First-principles data

orthorhombic Co2PtSiGe [Amm2, No. 38], P = 4 GPa; DFT-PBEsol; magnetic moment per atom 0.00 Bohr magnetons per atom
tetragonal K2BaIrO4 [I-4m2, No. 119], -2% (001) biaxial strain; M06-SX; magnetic moment per atom 0.00 Bohr magnetons per atom
VC [P-6m2]; DFT-r2SCAN; magnetic moment per atom 0.41 Bohr magnetons per atom
orthorhombic Fe3CoNi8 [Cmmm, No. 65], +0.5% (001) biaxial strain; DFT-HSE06; magnetic moment per atom 1.49 Bohr magnetons per atom
AlB2-type MnB2; TM (remark: not the ground state); magnetic moment per atom 0.60 Bohr magnetons per atom [experimental value: saturation moment per atom = 0.0833 μB (AlB2 type, bulk magnetic measurements)]
orthorhombic VRh [Pmma, No. 51], cell parameters taken from NbRh; DFT-PBEsol; magnetic moment per atom 0.37 Bohr magnetons per atom
triclinic C4H10Br2CuN10 [P-1, No. 2], P = 2 GPa; rVV10; magnetic moment per atom 0.04 Bohr magnetons per atom
Pu2Rh2In [P4/mbm], +1.6% uniaxial strain along [100]; DFT-HSE06; magnetic moment per atom 2.03 Bohr magnetons per atom
cubic Mn4N [Pm-3m, No. 221], uniaxial strain ∥ [111]: +1.6%; DFT-r2SCAN; magnetic moment per atom 2.82 Bohr magnetons per atom [experimental value: unstrained Mn4N (Pm-3m): saturation moment per atom = 0.194 μB]
cubic WAgCoCu [F-43m, No. 216]; PBEsol+SOC (remark: doubtful); magnetic moment per atom 0.19 Bohr magnetons per atom
tetragonal Mn2CoInN [P4/mmm, No. 123], +2% (001) biaxial strain; DFT (LDA); magnetic moment per atom 0.53 Bohr magnetons per atom
cubic MnIn12 [Im-3, No. 204], P = 3 GPa; DFT-PBEsol; magnetic moment per atom 0.21 Bohr magnetons per atom
tetragonal Pt5NiP [P4/mmm, No. 123]; DFT-PBEsol; magnetic moment per atom 0.00 Bohr magnetons per atom
trigonal W3VS3Se5 [P3m1, No. 156]; rev-vdW-DF2; magnetic moment per atom 0.06 Bohr magnetons per atom
tetragonal Li5CoSeO2 [P4/mmm, No. 123]; MS-PBEl; magnetic moment per atom 0.22 Bohr magnetons per atom
FeCo3Si2 [C2/m], at 5 GPa; DFT-PBEsol; magnetic moment per atom 0.59 Bohr magnetons per atom
orthorhombic MgVGaO4 [Imma, No. 74]; LDA+U; magnetic moment per atom 0.29 Bohr magnetons per atom
Fe3Sn2 [R-3m], -3% biaxial strain in the (0001) plane; DFT-r2SCAN; magnetic moment per atom 1.32 Bohr magnetons per atom [experimental value: Fe3Sn2 (R-3m): net moment = 1.26 μB/atom (roughly, at 5 K, by magnetometry, on a single crystal)]
rhombohedral FeCoNi3 [R3m, No. 160], P = 4 GPa; DFT-r2SCAN; magnetic moment per atom 1.35 Bohr magnetons per atom
trigonal V3FeAl2C2 [P3m1, No. 156]; SCAN+rVV10; magnetic moment per atom 0.24 Bohr magnetons per atom
CoNi4 [I4/m], +1.5% shear strain between [110] and [001]; HISS; magnetic moment per atom 0.97 Bohr magnetons per atom
tetragonal V5MnFe4 [P4/mmm, No. 123], -1.5% (001) biaxial strain; DFT-r2SCAN (remark: doubtful); magnetic moment per atom 0.33 Bohr magnetons per atom
trigonal RbMgCrCl6 [P312, No. 149], ↑↓↑↓ spin stacking of (10-11) planes; DFT-PBEsol; magnetic moment per atom 0.00 Bohr magnetons per atom
beta-MnO2 [P42/mnm]; DFT-HSE06; magnetic moment per atom 0.00 Bohr magnetons per atom
rhombohedral Ni3Cu2 [R-3m, No. 166]; TM; magnetic moment per atom 0.33 Bohr magnetons per atom
Co3Cu3Sn2 [Pmmm], -2% uniaxial strain along [010]; DFT-PBEsol; magnetic moment per atom 0.09 Bohr magnetons per atom
orthorhombic CoCrSb [Pnma, No. 62]; DFT-PBEsol; magnetic moment per atom 0.00 Bohr magnetons per atom
WRu [Pm-3m], on the lattice of TiRu; DFT-PBEsol; magnetic moment per atom 0.21 Bohr magnetons per atom
trigonal VMo2Se2Te4 [P3m1, No. 156], cell parameters taken from HfMo2Se2Te4; r²SCAN+rVV10; magnetic moment per atom 0.12 Bohr magnetons per atom
cubic MnRhCoSi [F-43m, No. 216], -2% (001) biaxial strain; HSE12; magnetic moment per atom 1.27 Bohr magnetons per atom
rhombohedral LiGaMn2O6 [R3, No. 146], ↑↓↑↓ spin stacking of (0001) planes; DFT-PBEsol; magnetic moment per atom 0.00 Bohr magnetons per atom
Sr2OsRhO6 [R-3]; HSEsol; magnetic moment per atom 0.30 Bohr magnetons per atom